DFT results

[r2SCAN] TiSrGeO5 (C2/c, No. 15): density ρ = 4.69 g/cm^3, signed distance to the hull of all other phases (positive above) = -17 meV per atom, E_coh = 5.93 eV atom⁻¹
[r2SCAN] AgKO2 (C2/m, No. 12): atomic volume = 16.3 Å^3/atom
[r2SCAN] ordered Zr0.5Ti0.5Co2 (R-3m, No. 166): magnetic moment = 0.67 μB/atom
[r2SCAN] Ru2SrNaO6 (I4/mmm, No. 139): magnetic moment = 0.50 μB/atom
[r2SCAN] CsYMgTe2Se (Cmcm): magnetic moment = 0.00 μB/atom
[PBEsol] Sm4N (Pm-3m, No. 221): Hubbard-I f-to-conduction-band excitation energy = 5.0 eV
[r2SCAN+rVV10] NbAs (P-6m2, No. 187): enthalpy of formation = -0.81 eV atom⁻¹
[r2SCAN+rVV10] Au2TlKI4 (I422, No. 97): atomic volume = 36.9 Å^3/atom
[r2SCAN] Sn2Rb2O3 (R-3m, No. 166): atomic volume = 23.3 Å^3/atom; vs experiment: volume = 23.07 Å³/atom (diffraction)
[r2SCAN+rVV10] Eu3PI3 (R-3c): enthalpy of formation = -1.70 eV atom⁻¹
[HSE06] monoclinic ScOF (P21/c): calculated direct band gap = 6.53 eV
[r2SCAN+rVV10] ZnCs3Cl5 (I4/mcm, No. 140): density ρ = 3.58 g/cm^3, signed distance to the hull of all other phases (positive above) = -2 meV per atom, E_coh = 3.29 eV atom⁻¹
[r2SCAN] Rh3VTi2As3 (I-4m2, No. 119): ε_d of occupied Rh states = -3.71 eV
[r2SCAN+rVV10] Cs3Ni2I7 (Pmm2): atomic volume = 45.8 Å^3/atom
[r2SCAN] WMg3O6 (R3, No. 146): atomic volume = 10.5 Å^3/atom
[r2SCAN] NiFe2N (C222_1, No. 20): largest atomic magnetic moment = 2.61 μ_B, μ_0M = 0.00 T, magnitude of the spin polarisation of the Fermi-level density of states = 0.0 %, magnetic energy difference ΔE = E_other − E_FM (lowest-energy other order) = -38 meV per magnetic atom
[r2SCAN] CuCoCe (Cmcm, No. 63): atomic volume = 16.4 Å^3/atom
[r2SCAN+U+rVV10] Rb2CrTiCl6 (C2/c): enthalpy of formation = -1.91 eV atom⁻¹
[r2SCAN] rorisite (CaClF): density ρ = 3.06 g/cm^3, signed distance to the hull of all other phases (positive above) = -27 meV per atom, E_coh = 4.93 eV atom⁻¹
[r2SCAN] InNaTe2 (I-42d, No. 122): density ρ = 4.25 g/cm^3, signed distance to the hull of all other phases (positive above) = -15 meV per atom, E_coh = 2.76 eV atom⁻¹
[r2SCAN+D4] AlOF (P3m1, No. 156): atomic volume = 10.7 Å^3/atom
[r2SCAN] AgCuCs2H4 (C2, No. 5): calculated direct band gap = 1.97 eV
[r2SCAN] NaK2SbF6 (Fm-3m, No. 225): magnetic moment = 0.00 μB/atom
[r2SCAN] Cr3Al2CuSe8 (R3m, No. 160): density ρ = 5.20 g/cm^3, signed distance to the hull of all other phases (positive above) = 7 meV per atom, E_coh = 3.84 eV atom⁻¹